1. MgO (space group Fm-3m): DFT-LDA (remark: without LO-TO splitting) highest zone-center phonon frequency 412 cm-1; vs observed: highest zone-centre phonon 396 cm⁻¹ (rocksalt, single crystal, 300 K, infrared spectroscopic ellipsometry)
2. Hg2CrO4 (space group C2/c): rev-vdW-DF2 volume 16.6 Å³/atom
3. Sn₂CSe₆ (space group C222, #21), at 1.5 GPa: DFT (PBE) volume 32.9 Å³/atom
4. CoCu (space group C2/m, #12), +1.12% shear strain between [001] and [010]: DFT (PBE) net magnetic moment 0.79 μB/atom
5. Ag₃Cu₃GaSb (space group R3m, #160): DFT (PBEsol) volume 15.9 Å³/atom
6. zinc blende Si₀.₅Ge₀.₅ (space group F-43m, #216), +1.2% biaxial strain in the (110) plane: PBE+rVV10L calculated band gap 0.46 eV; vs observed: Si0.5Ge0.5 (alloy, amorphous): optical gap 1.43 eV (film, hydrogenated a-Si,Ge:H, about 50 at.% Ge, magnetron sputtered, Tauc plot)
7. ZrBeSi (space group P6₃/mmc, #194): WC volume 14.3 Å³/atom
8. La₄N₂Se₃ (space group Pnnm, #58), on the lattice of La4N2S3: HSE06@PBE calculated band gap 1.87 eV
9. PbSi₅C₃Ge₃ (space group P3m1, #156): PET-OMat-S (machine-learned potential) (remark: without LO-TO splitting) highest zone-center phonon frequency 776 cm-1
10. NiS (space group F-43m, #216): PET-OMat-S (machine-learned potential) volume 15.8 Å³/atom; vs observed: NiS (R3m): volume 14.02 Å³/atom (diffraction)
11. Fe2Co3Ni3 (space group P4mm), +1% uniaxial strain along [001], other dimensions held: DFT (PBEsol) net magnetic moment 1.49 μB/atom
12. beta-Co: WC bulk modulus 238 GPa; vs observed: bulk modulus 182 GPa (300 K)